Computed values

## VSi2 [I4/mmm]
r2SCAN meta-GGA results
V/N: 12.6 Å3/atom
experimental value: VSi2 (P6422): volume = 12.82 Å³/atom (diffraction)